LiGaTe2 (P3m1); r²SCAN+rVV10; volume per atom: 25.0 Å3/atom
Pt3S2SeOTe2 (Cm); optB86b-vdW (remark: doubtful: it includes the strain energy of another functional's geometry); ΔEf: -0.36 eV atom⁻¹
GaSF (R3m), under 6 GPa pressure; HSE06+D3; (V − V0)/V0: -12.25 %
Ca2CdCuGa6 (C222); DFT-LDA; near-Fermi-level density of states (DOS, window half-width ≈ 0.4 eV): 0.293 states/eV per atom
KGaSiSeS3 (P1); mBJ; electron effective mass m*: 1.29 m₀
Li3Cl2At (Imm2), -1.2% biaxial strain in the (001) plane; rev-vdW-DF2; calculated minimum vertical band gap: 3.211 eV
Sn4GeS5 (R-3m); r2SCAN meta-GGA; bulk elastic modulus: 60 GPa
AuCuGa2O4 (P-6m2), under 16 GPa pressure; WC; calculated minimum vertical band gap: 1.813 eV
SrCa2PbTe3Se (Pm); PET-MAD-S 1.6 (machine-learned potential); volume per atom: 32.8 Å3/atom
BiSb3S4F4 (Pm); rVV10; electron effective mass m*: 0.48 m₀
Ti4PdAg (Cmmm); r²SCAN+SOC; near-Fermi-level density of states (DOS, window half-width ≈ 0.2 eV): 0.520 states/eV per atom
TiZr2Zn3 (P4/mmm); HSE06 hybrid DFT; ΔEf: -0.25 eV atom⁻¹
Ba2AlNbO6 (Fm-3m); HSE06 hybrid DFT; calculated minimum vertical band gap: 4.603 eV
rutile SnO2 (P42/mnm), +3% biaxial strain in the (100) plane; r2SCAN meta-GGA; volume per atom: 12.3 Å3/atom [lab value: unstrained SnO2 (P42/mnm): volume = 11.92 Å³/atom (diffraction)]
Ca4Bi2O (I4/mmm), [100]–[001] shear strain: +4.5%; DFT (PBEsol); lowest zone-center optical phonon frequency (negative if imaginary): 59.65 1/cm
Be5Se2Te3 (I-4m2); HSE06 hybrid DFT; calculated energy gap: 2.64 eV
AgAuAl2Se4 (I-4); HISS+SOC; hole conductivity effective mass (directional harmonic mean): 0.470 m₀
Cu2SiSe3 (Imm2); OFR2 (remark: doubtful: it includes the strain energy of another functional's geometry); ΔEf: -0.30 eV atom⁻¹
Rb3BAs2 (C2/c); PET-MAD-S 1.6 (machine-learned potential) (remark: without LO-TO splitting); highest-frequency Γ mode without LO–TO splitting: 999 1/cm
Ba2MgV2O8 (R-3m); HSE06 hybrid DFT; calculated energy gap: 5.28 eV
Al5N2P3 (R3m), uniaxial strain ε = -1.6% along [11-20]; HISS; calculated energy gap: 1.00 eV
AuAg5 (P-62m); r2SCAN meta-GGA; ρλ figure of merit for c-axis transport: 10.03 10⁻¹⁶ Ω m²
Au2B (P63/mmc); SevenNet-0 (machine-learned potential) (remark: doubtful: it relaxed to a cell whose proportions differ from the given one's by over 8%); C44: 18.40 GPa; ν (Hill average): 0.422; vL (polycrystal): 3.451 km/s; transverse elastic wave velocity in the polycrystal: 1.264 km/s; Debye temperature from elastic constants: 171.7 K
Sr4PbS5 (I4/m); r2SCAN meta-GGA (remark: doubtful); hole conductivity effective mass (directional harmonic mean): 0.458 m₀